{"formula": "InCuAgPd", "sg": "P3m1, No. 156", "xc": "GGA-PBE", "atomic volume [Å³/atom]": 17.1}
{"formula": "VCr3Si4", "sg": "R3, No. 146", "xc": "MACE-MPA-0 (machine-learned potential)", "atomic volume [Å³/atom]": 12.6}
{"formula": "Sn2HgPb2Te5", "sg": "P4mm, No. 99", "case": "(001) plane strained biaxially by +1%", "xc": "r²SCAN", "atomic volume [Å³/atom]": 32.3}
{"formula": "GaInAs2", "sg": "Fdd2, No. 43", "xc": "LDA", "atomic volume [Å³/atom]": 24.8}
{"formula": "ScZnAlO4", "sg": "R3m", "case": "+2% biaxial strain in the (0001) plane", "xc": "rigid-ion Morse (force field)", "atomic volume [Å³/atom]": 10.9}
{"formula": "SnNi4Si3", "sg": "R3, No. 146", "xc": "RPBE", "atomic volume [Å³/atom]": 13.3}
{"formula": "wurtzite SiGe", "xc": "GFN1-xTB (tight binding)", "atomic volume [Å³/atom]": 23.2}
{"formula": "AlB2-type ScB2", "sg": "P6/mmm", "case": "at 3 GPa", "xc": "MACE-MPA-0 (machine-learned potential)", "atomic volume [Å³/atom]": 9.9, "measured": "ScB2 (P6/mmm) at ambient pressure: volume 10.08 Å³/atom (diffraction)"}
{"formula": "NiFeSi", "sg": "Pnma, No. 62", "xc": "GGA-PBE", "atomic volume [Å³/atom]": 11.3}
{"formula": "AuCu2Br3", "sg": "P3m1", "xc": "LDA", "atomic volume [Å³/atom]": 22.3}
{"formula": "MoBaP2O8", "sg": "C2/m, No. 12", "case": "+1% uniaxial strain parallel to [001]", "xc": "MACE-MPA-0 (machine-learned potential)", "atomic volume [Å³/atom]": 15.1, "measured": "unstrained MoBaP2O8 (C2/m): volume 14.06 Å³/atom (diffraction)"}
{"formula": "SiGe5N8", "sg": "Pm, No. 6", "xc": "GGA-PBE", "atomic volume [Å³/atom]": 12.3}
{"formula": "Mo3W", "sg": "R-3m, No. 166", "xc": "GGA-PBE", "atomic volume [Å³/atom]": 15.9}
{"formula": "In3AlO6", "sg": "Cm", "xc": "GGA-PBE", "atomic volume [Å³/atom]": 12.7}
{"formula": "GeSi2O6", "sg": "C2, No. 5", "case": "(001) plane strained biaxially by -1%", "xc": "GGA-PBEsol", "atomic volume [Å³/atom]": 12.9}
{"formula": "technetium(IV) oxide (TcO2)", "sg": "P4_2/mnm, No. 136", "xc": "MACE-MPA-0 (machine-learned potential)", "atomic volume [Å³/atom]": 10.8}
{"formula": "InScN2", "sg": "C2/m, No. 12", "xc": "GGA-PBE", "atomic volume [Å³/atom]": 12.3}
{"formula": "zinc-blende ZnS", "sg": "F-43m", "case": "-2.4% biaxial strain in the (001) plane", "xc": "GGA-PBE", "atomic volume [Å³/atom]": 19.7, "measured": "unstrained ZnS (F-43m): volume 19.78 Å³/atom (diffraction)"}
{"formula": "Pb2SnTiO6", "sg": "P4mm", "xc": "GGA-PBE", "atomic volume [Å³/atom]": 13.8}
{"formula": "niobium(IV) selenide (NbSe2)", "sg": "R-3m, No. 166", "xc": "r²SCAN+rVV10", "atomic volume [Å³/atom]": 22.6, "measured": "NbSe2 (P-6m2): volume 22.24 Å³/atom (diffraction)"}
{"formula": "BiTiBaNaO6", "sg": "F-43m, No. 216", "xc": "CHGNet 0.3.0 (machine-learned potential)", "atomic volume [Å³/atom]": 13.8}
{"formula": "Co6MgNaSi4", "sg": "Imm2, No. 44", "xc": "GGA-PBE", "atomic volume [Å³/atom]": 13.2}
{"formula": "ZnNiNb3", "sg": "I4mm, No. 107", "case": "-1.6% uniaxial strain parallel to [100]", "xc": "GGA-PBE", "atomic volume [Å³/atom]": 15.9}
{"formula": "Zn2GaNi", "sg": "P4/mmm, No. 123", "xc": "GGA-PBE", "atomic volume [Å³/atom]": 14.4}
{"formula": "In2Ga2PSb3", "sg": "R3m, No. 160", "xc": "GGA-PBEsol", "atomic volume [Å³/atom]": 29.4}
{"formula": "CdPb4Se3Te2", "sg": "Cm, No. 8", "xc": "GGA-PBE", "atomic volume [Å³/atom]": 30.7}
{"formula": "CdSn4S3Te2", "sg": "R3m, No. 160", "xc": "GGA-PBE", "atomic volume [Å³/atom]": 27.2}
{"formula": "ZnMg5O6", "sg": "P2/m, No. 10", "xc": "GGA-PBE", "atomic volume [Å³/atom]": 9.7}
{"formula": "Ti2ZrN3", "sg": "P-3m1, No. 164", "case": "+1.5% uniaxial strain parallel to [0001]", "xc": "GGA-PBE", "atomic volume [Å³/atom]": 10.5}
{"formula": "Ni2CoIrSi4", "sg": "Pm, No. 6", "xc": "GGA-PBEsol", "atomic volume [Å³/atom]": 12.4}
{"formula": "SnSiGe2O8", "sg": "P2/m, No. 10", "xc": "PET-MAD-S 1.6 (machine-learned potential)", "atomic volume [Å³/atom]": 9.6}
{"formula": "ZnCl2", "sg": "C2/m", "xc": "rev-vdW-DF2", "atomic volume [Å³/atom]": 21.2, "measured": "ZnCl2 (P21/c): volume 25.10 Å³/atom (diffraction)"}